DFT results

| crystal | space group | case | theory | remark | calculated VBM–CBM gap [eV] | measured |
|---|---|---|---|---|---|---|
| cubic copper nickel gallium selenide CuNi4GaSe8 | F-43m | - | LDA | - | 0.00 | - |
| B27 FeB | - | +1.6% (001) biaxial strain | GGA-PBEsol | - | 0.00 | unstrained FeB (Pnma): band gap = 0 eV (a metal, no gap) |
| orthorhombic zirconium tungsten vanadium oxide Zr2WVO8 | Cmmm | -0.5% (001) biaxial strain | GGA-PBEsol | - | 0.00 | - |
| orthorhombic TiSi2O6 | C222 | -3% (001) biaxial strain | r2SCAN0 | - | 6.95 | - |
| hexagonal MoCo9 intermetallic | P-6m2 | in the MoRh9 lattice | GGA-PBEsol | - | 0.00 | - |
| rhombohedral ordered Al0.5Ga0.5F3 | R-3 | +2.25% (0001) biaxial strain | revTPSS | - | 5.87 | - |
| rhombohedral ordered Sc0.8Al0.2N | R-3m | - | GGA-PBE | - | 0.17 | - |
| orthorhombic hafnium tungsten oxide HfWO5 | Pmma | at 5 GPa | LDA | doubtful: the gap is so narrow that the bands may be crossed or inverted | 0.06 | - |
| rhombohedral bismuth indium gallium oxide BiInGa2O6 | R3 | under +2.4% shear between [1-100] and [0001] | GGA-PBEsol | - | 1.81 | - |
| beta-AgBiSe2 | - | - | HSE06@PBE | - | 0.73 | AgBiSe2 (P-3m1): band gap = 0.6 eV (at an unstated temperature) |
| trigonal yttrium scandium lanthanum oxide YScLa2O6 | P-3m1 | - | GGA-PBEsol | - | 1.57 | - |
| GeScSbSe4 | I-4m2 | - | r²SCAN | doubtful: the gap is so narrow that the bands may be crossed or inverted | 0.13 | - |
| tetragonal IrCo2Pt intermetallic | I-4m2 | +1% (100) biaxial strain | GGA-PBEsol | - | 0.00 | - |
| trigonal magnesium zinc oxide MgZn2O3 | P3m1 | under uniaxial strain of -3% in the [1-100] direction | GGA-PBE | - | 1.28 | MgZn2O3 (alloy, P63mc): band gap = 3.99 eV (film, optical transmission) |
| tetragonal Ir5Sn7 intermetallic | I4mm | -4.5% (001) biaxial strain, out-of-plane dimension fixed | WC | - | 0.00 | - |
| monoclinic Zr3S2Se4 | C2/m | - | LDA | doubtful: the gap is so narrow that the bands may be crossed or inverted | 0.11 | - |
| monoclinic AuSbS2 | C2/m | - | GGA-PBEsol | - | 0.00 | - |
| BiFeO3 | P4mm | - | GGA-PBEsol | not the ground state | 0.00 | - |
| hexagonal nickel germanide Ni2Ge | P6_3/mmc | at 5 GPa | GGA-PBE | - | 0.00 | - |
| monoclinic HfGeO4 | C2/m | - | r²SCAN | - | 4.26 | - |
| tetragonal Nb4IrCu3 intermetallic | P4/mmm | - | RPBE | - | 0.00 | - |
| CaHI | - | 2D sheet, in the CaHBr lattice | GGA-PBE | - | 3.49 | - |
| cubic silver lithium scandium chloride Ag2LiScCl6 | Fm-3m | - | HSE | - | 2.92 | - |
| Ge-III | - | under uniaxial strain of -0.75% in the [110] direction | HSE | doubtful: the k-points may have missed a band edge, or a crossing of bands | 0.77 | - |